DFT results

crystal, symmetry, system, method, result, experiment
1T-NbS2, P-3m1, at 0.5 GPa, GFN1-xTB (tight binding), average volume per atom 15.2 Å³/atom, -
orthorhombic C₁₄H₉I, "Pnma, no. 62", at p = 1.5 GPa, r2SCAN+D4+SOC, average volume per atom 10.2 Å³/atom, "C14H9I (Pnma) at ambient pressure: volume 11.48 Å³/atom (293 K, diffraction)"
tetragonal TaPd₂Cu, "I4/mmm, no. 139", -, GGA-PBEsol, lowest q = 0 optical phonon frequency ν_opt (minus sign if imaginary) 142.8 1/cm, -
tetragonal Ta₂Co, "I4/mcm, no. 140", -1.6% strain applied along the [001] axis, PET-OMAD-S (machine-learned potential), E_strained − E_unstrained 2.732 meV per atom; uniaxial stress (tension positive) -3.690 GPa, -
tetragonal Fe₃CoMnNi, "P4mm, no. 99", -, PBEsol+SOC, net spin moment 1.81 μ_B/atom, -
cubic Ag₂HfSO₆, "Fm-3m, no. 225", -, PET-OMat-S+D3(BJ) (machine-learned potential), G_H 82.71 GPa; VRH-averaged elastic modulus E 218.6 GPa; elastic stiffness c11 334.2 GPa; elastic stiffness c12 138.8 GPa; elastic stiffness c44 73.99 GPa; ν (Hill average) 0.321, -
orthorhombic WMo₃S₆Se₂, "Imm2, no. 44", -, rev-vdW-DF2, formation energy from the elements -0.92 eV/atom, -
La4AgS7, C2/m, -, r2SCAN meta-GGA, formation energy from the elements -2.06 eV/atom, -
monoclinic SnGe₄S₅, "C2/m, no. 12", at the lattice parameters of SnGe₄Se₅, GGA-PBEsol, average distance from each atom to its closest neighbor 2.656 Å; average S-site bond length (6 nearest neighbors) 2.822 Å, -
monoclinic TaW₂Ti₄Nb₂, "C2/m, no. 12", -, r2SCAN meta-GGA, formation energy from the elements 0.02 eV/atom, -
orthorhombic Fe₁₄CoGa, "Cmmm, no. 65", -, GGA-PBEsol, net spin moment 2.08 μ_B/atom, -
tetragonal RuPtAl₂, "P4/mmm, no. 123", -, PET-OMat-S (machine-learned potential), formation energy from the elements -0.92 eV/atom, -